First-principles data

TiNbSi2 (Pmmm) by DFT (LDA) -> lattice constant a 3.520 Å, lattice constant b 3.740 Å, lattice constant c 4.428 Å, density 5.611 g/cm³, mean distance to the nearest neighbour 2.568 Å, shortest distance from Nb to its first shell of neighbours 2.568 Å
HfZrTi2O8 (Pm) by DFT-PBEsol -> volume 10.6 Å³ per atom
PtNi3 (Pmmm), +0.8% uniaxial strain along [010] by MEAM (force field) -> energy relative to the unstrained cell 0.326 meV/atom, uniaxial stress, positive in tension 1.089 GPa
TaNb2TiCo8 (P3m1), +1.5% uniaxial deformation along [0001], cell otherwise fixed by DFT-PBE -> mean distance to the nearest neighbour 2.498 Å, shortest distance from Ti to its first shell of neighbours 2.785 Å, longest distance from Ti to its first shell of neighbours 2.913 Å
BaBi2Te4, 2D slab by GLLB-SC -> electron effective mass 0.15 electron masses
karrooite (MgTi2O5) by rigid-ion Morse (force field) -> volume 11.7 Å³ per atom; vs experiment: volume = 11.37 Å³/atom (diffraction)
Ru2RhNi (P3m1) by PET-OMat-S (machine-learned potential) -> formation energy 0.05 eV per atom
ZrSi2 (Fddd), with the lattice vectors of TaSi2 by DFT-PBE -> density of states within about 0.2 eV of the Fermi level 0.309 states/eV per atom
Ti3WSi4 (Pmmm) by DFT-PBE -> lowest optical phonon at the zone centre (negative if imaginary) 46.95 cm⁻¹
Ir4Cd (R-3m), +1.5% isotropic strain within the (0001) plane by DFT (r2SCAN) -> strain normal to the (0001) plane -0.970 %
Ge2C (P3m1), at p = 4 GPa by WC -> density of states within about 0.4 eV of the Fermi level 0.146 states/eV per atom
ZrSnSe4 (Imma) by DFT-PBE -> lattice constant a 7.613 Å, lattice constant b 7.799 Å, lattice constant c 11.21 Å, density 5.247 g/cm³, mean distance to the nearest neighbour 2.720 Å, shortest distance from Se to its first shell of neighbours 2.701 Å
GeBiSb3Te7 (P3m1) by DFT (LDA) (remark: doubtful: the gap is so narrow that the bands may be inverted) -> electron effective mass 0.11 electron masses
Ga2InN3 (P-3m1), +1% strain applied along the [11-20] axis by DFT-PBE -> mean transverse strain -0.254 %
Ti2V2AlN3 (P6_3mc), at p = 4 GPa by DFT-PBE -> lattice constant a 2.942 Å, lattice constant c 22.80 Å, density 5.181 g/cm³, mean distance to the nearest neighbour 2.124 Å, shortest distance from Ti to its first shell of neighbours 2.015 Å, longest distance from Ti to its first shell of neighbours 2.120 Å
Y3ScNi4Sb4 (P-43m) by MACE-MPA-0 (machine-learned potential) -> longitudinal speed of sound in a polycrystal 5.064 km/s, transverse speed of sound in a polycrystal 2.896 km/s, elastic Debye temperature 347.4 K
RbAgCrO3 (Pnma) by PBE+U -> formation energy -1.55 eV per atom
ordered Rb3Ga0.5Al0.5O3 (Cm) by MACE-MPA-0 (machine-learned potential) -> lowest optical phonon at the zone centre (negative if imaginary) 37.49 cm⁻¹
LuOI (P4/nmm), biaxially strained by +2% in the (001) plane, cell otherwise fixed by TASK -> calculated smallest direct gap 5.329 eV
Co2PtSi6 (P-3m1) by DFT-PBEsol -> formation energy -0.56 eV per atom
InGaSb2 (P3m1), -3.6% biaxial strain in the (10-10) plane by DFT (LDA) -> calculated band gap 0.00 eV; vs experiment: unstrained Ga0.5In0.5Sb (alloy, F-43m): band gap = 0.34 eV
GeSi11 (C222) by DFT (r2SCAN) -> lattice constant a 2.648 Å, lattice constant b 6.826 Å, lattice constant c 20.56 Å, density 3.409 g/cm³, mean distance to the nearest neighbour 2.495 Å
In2GaSb3 (I-4m2) by PBE+D3(BJ) (remark: doubtful) -> elastic constant C44 27.33 GPa, Poisson's ratio (Hill average) 0.293, Vickers hardness (empirical estimate) 3.149 GPa, longitudinal speed of sound in a polycrystal 3.591 km/s, transverse speed of sound in a polycrystal 1.942 km/s, elastic Debye temperature 200.6 K
TiOS (P3m1) by vdW-DF (remark: without LO-TO splitting) -> highest zone-center phonon 466 cm⁻¹
Li4Mn2O5 (Fddd) by DFT (r2SCAN) -> magnetic moment 0.00 μB per atom
AuInS2 (P3m1) by DFT-PBEsol -> formation energy -0.23 eV per atom
CsCl-type RuAl, +2.4% isotropic strain within the (001) plane by MACE-MPA-0 (machine-learned potential) (remark: without LO-TO splitting) -> highest zone-center phonon 265 cm⁻¹
Mn3Au2Al (Fd-3m) by DFT-PBE -> volume 16.8 Å³ per atom
LaYCo4P4 (C2/m), +2% biaxial strain in the (001) plane, other dimensions held by SevenNet-0 (machine-learned potential) -> energy relative to the unstrained cell 9.520 meV/atom, mean in-plane stress, positive in tension 4.926 GPa
MgAl2ZrO6 (P4/mmm) by DFT-PBE -> electron effective mass 0.68 electron masses
Sr3ReH7 (P6_3/mmc) by RPBE -> electron effective mass 1.01 electron masses
ordered Ta0.5Nb0.5P (Imm2) by PET-OMat-S (machine-learned potential) -> volume 16.0 Å³ per atom